Computed values

At the r²SCAN+rVV10 level, Tl on the Sn site in alpha-tin monoxide (25% Tl) shows a density of states within about 0.4 eV of the Fermi level of 0.158 states/eV per atom.
At the DFT (LDA) level, tetragonal Hf2Ti3CN4 (space group I4mm) (remark: doubtful: it includes the strain energy of another functional's geometry) shows a formation energy of -1.92 eV/atom.
According to DD-RSH-CAM, Re on the Sc site in thortveitite (scandium disilicate) (space group C2/m) (1 in 8) (remark: doubtful) has a calculated widest gap near the Fermi level of 4.462 eV.
According to GAM, a neutral Pd vacancy defect (6-fold site) in monoclinic Sr3Pd8Au (space group C2/m) (36-atom cell, from the pure elements) (remark: doubtful: it includes the strain energy of another functional's geometry) has a formation energy of 0.54 eV.
According to MS0, trigonal Mg2Pd3Sn (space group P-3m1) has a density of states within about 0.2 eV of the Fermi level of 0.342 states/eV per atom.
According to AM05, the (100) tetragonal MnAg3Se4 surface (space group I-42m) (11.7 Å film) has a net magnetic moment of 0.27 μB/atom.
At the SCAN level, Co on the Pt site in pyrite platinum diphosphide (1 in 8) shows a calculated widest gap near the Fermi level of 1.331 eV and a calculated gap between filled and empty levels of 0.000 eV.
At the mTASK level, Pr on the La site (4-fold site) in orthorhombic La4SbN2 (space group Cmcm) (12.5% Pr) shows a largest spin moment on one atom of 2.276 μB.
Experimentally, CdSiP2 (I-42d) has a band gap of 2.2 eV. At the r²SCAN+D3(BJ) level, chalcopyrite cadmium silicon phosphide shows a calculated widest gap near the Fermi level of 1.559 eV and a calculated gap between filled and empty levels of 1.559 eV.
At the DFT-HSE06 level, the (110) tetragonal SrCa2Au surface (space group P4mm) (8.0 Å film) shows a work function of 2.70 eV.
At the r²SCAN+rVV10 level, Sb on the Se site (site 3 of 4) in monoclinic Ta3RuSe8 (space group Cm) (1 in 16) (remark: doubtful: the cells may differ in a second way, such as a distortion that only some of them made, so their differences needn't come from the stated change) shows a density of states within about 0.4 eV of the Fermi level of 0.397 states/eV per atom.
At the DFT-HSE06 level, a (010) slab of Sc2ZrNiAu2Al3 (about 12 Å thick ({10-10} on the underlying hexagonal axes), with Cu for the outermost Au) shows a calculated band gap of 0.00 eV.
At the DFT-HSE06 level, the (001) surface of Ca2FeN2 (space group C2/m) (11.2 Å film) (remark: not the ground state) shows a largest spin moment on one atom of 2.692 μB.
At the optB88-vdW level, a neutral Al vacancy defect (next to 8 Al, 2 Nb and 2 W) in monoclinic NbWAl6 (space group C2/m) (24-atom cell, from the pure elements) (remark: doubtful: it includes the strain energy of another functional's geometry) shows a formation energy of 0.48 eV.
At the DFT-HSE06 level, a neutral S vacancy defect in rhombohedral La8AsSe4S3 (space group R-3m) (32-atom cell, from the pure elements) (remark: doubtful: it includes the strain energy of another functional's geometry) shows a formation energy of 5.09 eV.
According to DFT-HSE06, monoclinic ordered Sn0.25Si0.75Se2 (space group C2) has a density of 4.074 g/cm³, a mean distance to the nearest neighbour of 2.301 Å, a lattice constant a of 8.504 Å, a lattice constant b of 9.379 Å, a lattice constant c of 8.532 Å and a β of the conventional cell of 90.09 °.
At the DFT-HSE06 level, the (11-20) rhombohedral SrCaPtAl surface (space group R3m) (12.9 Å film) shows a calculated band gap of 0.00 eV.
According to MACE-MPA-0 (machine-learned potential), a neutral vanadium self-interstitial in rhombohedral VZn3Ga3 (space group R-3m) (28-atom cell, from the pure elements) has a formation energy of 0.37 eV.
According to DFT (LDA), Ta on the Sb site in rhombohedral Sb2Se2Te (space group R-3m) (1 in 14) has a calculated widest gap near the Fermi level of 0.602 eV and a calculated gap between filled and empty levels of 0.000 eV.
At the DFT (LDA) level, Sc4SiAsS2 (space group P2/m) shows a density of states within about 0.4 eV of the Fermi level of 0.303 states/eV per atom.
At the DFT-r2SCAN level, Ni on the Co site in tetragonal Fe5Co (space group P4/mmm) (1 in 4) (remark: doubtful: it includes the strain energy of another functional's geometry) shows a substitution energy of 0.22 eV.
At the DFT-r2SCAN level, the (010) surface of Sr2CaGa2Ge2 (space group Immm) (11.6 Å film) shows a work function of 3.46 eV.
At the HSE12 level, a (100) slab of platinum monoboride (PtB) (about 8 Å thick, with Pd for the outermost Pt) shows a calculated band gap of 0.00 eV.
According to DFT-r2SCAN, a neutral Cu vacancy defect in tetragonal RhCu (space group P4/nmm) (32-atom cell, Rh-rich) has a formation energy of 1.42 eV.
According to HSEsol, a two-dimensional (2D) nanosheet of sodium hexachloropalladate(IV) (Na2PdCl6) has an electron affinity of 5.79 eV.
According to SCAN+rVV10, a neutral Zr vacancy defect (next to 1 Hf, 12 Zn and 3 Zr) in trigonal ordered Hf0.25Zr0.75Zn2 (space group P3m1) (36-atom cell) has a density of states within about 0.4 eV of the Fermi level of 0.811 states/eV per atom.
At the r²SCAN+rVV10 level, a neutral B interstitial in Zr5NbC6 (space group C2/m) (36-atom cell) shows a density of states within about 0.4 eV of the Fermi level of 0.209 states/eV per atom.
At the DFT-r2SCAN level, Sn on the Ga site (site 1 of 3) in orthorhombic Sc4Ga3Ge (space group Pmm2) (1 in 12) shows a lattice constant a of 3.841 Å, a lattice constant b of 4.076 Å, a lattice constant c of 10.18 Å, a mean distance from the doped site to its 9 nearest neighbours of 2.908 Å and a change in volume per atom of 1.236 %.
According to HSE06+D3(BJ), O1-nickel dioxide (space group P-3m1) has a calculated widest gap near the Fermi level of 2.747 eV and a calculated gap between filled and empty levels of 2.747 eV.
According to DFT-r2SCAN, Al substituting for Hg (site 2 of 2) in Hg2SnSiAs4 (space group I-4) (1 in 8) has a calculated gap between filled and empty levels of 0.000 eV.
At the DFT-PBEsol level, cubic CrIrAl2 (space group Fm-3m) shows a lattice constant a of 5.988 Å, a density of 9.223 g/cm³, a mean distance to the nearest neighbour of 2.593 Å and a shortest distance between two atoms of 2.593 Å.
In the lab, EuCo2P2 (I4/mmm) shows a band gap of 0 eV (a metal, no gap). According to HISS, tetragonal EuCo2P2 (space group I4/mmm) has a calculated band gap of 0.00 eV.